Calculations on triclinic Ca3MgHg4As4 [P1, no. 1] with MACE-MPA-0 (machine-learned potential) (remark: doubtful: the cell and its end members may not have kept one structure) yield an energy of mixing from CaHgAs and MgHgAs in the C2/m structure of 36.24 meV/atom.

Calculations on hexagonal Nb2W5C2N5 [P-6m2, no. 187] with mBEEF yield a density of states within about 0.4 eV of the Fermi level of 0.336 states/eV per atom.

Calculations on Se substituting for Te (site 1 of 7) in Bi3Sb3S2Te7 [P1] (1 in 14) with LDA (remark: doubtful: it includes the strain energy of another functional's geometry) yield a substitution energy of -0.3 eV.

Calculations on Ag substituting for Mg in Mg2Pt6B [Fm-3m] (1 in 8) with r2SCAN+SOC yield a density of states within about 0.4 eV of the Fermi level of 0.523 states/eV per atom.

With MS-B86bl, we obtain for Sr-site Ir in orthorhombic SrSnO3 [Imma, no. 74] (1 in 8) a theoretical gap between filled and empty levels of 0.449 eV.

With SG4, we obtain for monoclinic ordered MoTe1.5S0.5 [Cm, no. 8] (remark: doubtful: it includes the strain energy of another functional's geometry) a formation energy of -0.4 eV per atom.

With r²SCAN, we obtain for tetragonal ScTi2Co3 [P4/mmm, no. 123] a density of states within about 0.2 eV of the Fermi level of 0.393 states/eV per atom, a spin polarisation near the Fermi level of 69.19 % and a largest spin moment on one atom of 1.333 μB.

Calculations on a neutral missing As atom (site 5 of 5) in monoclinic In5GaAs5Sb [Cm, no. 8] (36-atom cell, from the pure elements) with HSE06 (remark: doubtful: it includes the strain energy of another functional's geometry) yield a formation energy of 3.1 eV.

With r²SCAN, we obtain for a neutral H interstitial in tusionite (MnB2SnO6) (40-atom cell) a largest shift of a host atom of 0.588 Å.

With r2SCAN+SOC, we obtain for the (110) surface of cubic YB6 [Pm-3m, no. 221] (14.4 Å film) a density of states within about 0.2 eV of the Fermi level of 0.173 states/eV per atom.

Calculations on a (10-10) film of Ta2W9Mo (about 8 Å thick ({211} on the underlying cubic axes), with Nb for the outermost W) with PBEsol (remark: doubtful) yield a density of states within about 0.2 eV of the Fermi level of 0.825 states/eV per atom.

With optB88-vdW, we obtain for orthorhombic Sc2MnRh3 [Cmmm, no. 65] a net magnetic moment of 0.7 μB per atom.

With LDA, we obtain for Pd-site Ag in monoclinic Fe3Pd4Ni [C2/m, no. 12] (1 in 16) a density of states within about 0.4 eV of the Fermi level of 0.903 states/eV per atom, a spin polarisation near the Fermi level of -60.90 %, a net spin moment of the cell of 43.14 μB and a largest spin moment on one atom of 3.033 μB.

With PBEsol, we obtain for Si-site Ge (site 3 of 3) in tetragonal Fe4TiSi3 [P4/mmm, no. 123] (1 in 12) a substitution energy of 1.2 eV.

Calculations on Au [Fm-3m] with MACE-MPA-0 (machine-learned potential) yield a shear modulus (Hill average) of 19.48 GPa, a Young's modulus (Hill average) of 55.76 GPa, an elastic constant C11 of 151.0 GPa, an elastic constant C12 of 127.2 GPa, an elastic constant C44 of 27.16 GPa and a Poisson's ratio (Hill average) of 0.431. When it is measured, the shear modulus is 27 GPa (approximate value), the Young's modulus is 77 GPa (293 K), the C11 is 201.6 GPa (single crystal, 0 K), the C12 is 157 GPa (fcc, single crystal, 298 K), the C44 is 45.4 GPa (single crystal, 0 K) and the Poisson's ratio is 0.42 (hard drawn).

With r²SCAN, we obtain for Mn substituting for Cu (next to 3 Cu and 9 Pt) in Pt2Cu [P3m1] (1 in 12) a density of states within about 0.4 eV of the Fermi level of 0.749 states/eV per atom, a spin polarisation near the Fermi level of 0.06 %, a net spin moment of the cell of 4.507 μB and a largest spin moment on one atom of 4.202 μB.

Calculations on Pd3Au4Cu [C2/m] with PBEsol (remark: doubtful: the average over energy may be far from the value at the Fermi level itself, and can even change the other way) yield a density of states within about 0.4 eV of the Fermi level of 0.550 states/eV per atom.

Calculations on Ni3RhAl8 [Pm-3m] with r²SCAN yield a formation energy of -0.5 eV per atom.

Calculations on a neutral Sc vacancy (next to 2 As, 3 P and 1 Sb) in Sc6P3As2Sb [C2/m] (36-atom cell) with vdW-DF2 yield a density of states within about 0.4 eV of the Fermi level of 0.277 states/eV per atom.

Calculations on the (110) surface of NaCl-type DyS (3.9 Å film) with PBEsol (remark: not the ground state) yield a density of states within about 0.2 eV of the Fermi level of 3.253 states/eV per atom, a spin polarisation near the Fermi level of -86.49 % and a largest spin moment on one atom of 4.434 μB.

Calculations on tetragonal Hf2IrSi2 [P4/mbm, no. 127] with r²SCAN yield a reflectance at 589 nm of 48.30 %, a refractive index at 589 nm of 4.471, a refractive index at 193 nm of 2.367 and an extinction coefficient at 193 nm of 2.321.

With HSE06, we obtain for tetragonal Hf2Ir [I4/mmm, no. 139] a theoretical band gap of 0.0 eV.

Calculations on orthorhombic Ni5SnAs2 [Immm, no. 71] with PBEsol+DMFT yield a largest lasting moment of a d shell in the paramagnet of 0.074 μB, a largest instantaneous moment of a d shell of 0.989 μB and a mass enhancement of the quasiparticles of 1.326.

With PET-OMAD-S (machine-learned potential), we obtain for rhombohedral BaCuZn2 [R-3m, no. 166] a formation energy of -0.1 eV per atom.